| compound | space group | case | functional | volume [Å³/atom] | measured |
|---|---|---|---|---|---|
| rhombohedral aluminum carbide | R-3m | (11-20) in-plane biaxial strain of +3.6% | SevenNet-l3i5 (machine-learned potential) | 12.3 | unstrained Al4C3 (R-3m): volume = 11.42 Å³/atom (diffraction) |
| Fe4Ni | Fmmm | (001) in-plane biaxial strain of -1% | PBEsol | 10.7 | - |